- AgMo5 (No. 10): PBE volume 16.1 Å^3/atom
- Sn2MgCdO6 (No. 146), +2.4% isotropic strain within the (11-20) plane: PBE+D3 volume 12.8 Å^3/atom
- Zn3SSeTe (No. 156), -1.5% isotropic strain within the (0001) plane: PBEsol volume 22.6 Å^3/atom
- SnSSe (No. 160): optB88-vdW volume 24.5 Å^3/atom
- ordered Zr0.5Hf0.5O2 (No. 119): MACE-MPA-0 (machine-learned potential) volume 14.6 Å^3/atom
- ReSSe (No. 164): rev-vdW-DF2 volume 18.5 Å^3/atom
- wurtzite aluminum antimonide: LDA volume 28.4 Å^3/atom [measured: AlSb (F-43m): volume 28.86 Å³/atom (diffraction)]
- rock-salt KCl (Fm-3m): r2SCAN volume 30.7 Å^3/atom [measured: volume 31.15 Å³/atom (diffraction)]
- AlGa4P4As (No. 44): PBEsol volume 20.6 Å^3/atom
- IGZO (InGaZnO4) (No. 160), under uniaxial strain of -1.5% in the [0001] direction: PET-OMat-S (machine-learned potential) volume 12.1 Å^3/atom
- zinc-blende SiGe (F-43m), +1.6% biaxial strain in the (001) plane: Tersoff (force field) volume 21.7 Å^3/atom
- Cs2PbO3 (Cmcm): MACE-MPA-0+D3(BJ) (machine-learned potential) volume 22.7 Å^3/atom
- strontium orthoplumbate (Sr2PbO4) (No. 55), under uniaxial strain of +0.75% in the [100] direction: PBEsol volume 15.6 Å^3/atom [measured: unstrained Sr2PbO4 (Pbam): volume 15.47 Å³/atom (diffraction)]
- PbBi2Te4 (I-4m2), at 1.5 GPa: PBEsol+SOC volume 34.0 Å^3/atom
- ReMoS2Te2 (No. 187), pressure: 4.5 GPa: PBE+D3(BJ) volume 19.4 Å^3/atom
- Ga2NP (No. 156): PBEsol volume 15.5 Å^3/atom
- GaCuSSe (No. 9), +1.5% isotropic strain within the (001) plane: PET-OMat-S (machine-learned potential) volume 21.0 Å^3/atom
- TiZrBa2O6 (No. 123), under uniaxial strain of -1.6% in the [110] direction: PBEsol volume 13.5 Å^3/atom
- Ca2SiO4 (P21/c), -3% uniaxial strain along [100]: rigid-ion Morse (force field) volume 13.6 Å^3/atom [measured: unstrained Ca2SiO4 (P21/c): volume 12.33 Å³/atom (diffraction)]
- C15 Al2Ca (No. 227), pressure: 2 GPa: PBE+D4 volume 20.2 Å^3/atom [measured: Al2Ca (Fd-3m) at ambient pressure: volume 21.49 Å³/atom (diffraction)]
- BiGd8Sb5 (No. 82): PBE+U volume 29.5 Å^3/atom
- PtCoFe (No. 44), under uniaxial strain of +1% in the [010] direction: CHGNet 0.3.0 (machine-learned potential) (remark: doubtful: it relaxed to a cell whose proportions differ from the given one's by over 8%) volume 12.9 Å^3/atom
- orthorhombic ZnSiN2 (Pna21), at 10 GPa: PBEsol volume 9.8 Å^3/atom
- Ga4In4S3Se5 (No. 156): PET-OMat-S+D3(BJ) (machine-learned potential) volume 25.7 Å^3/atom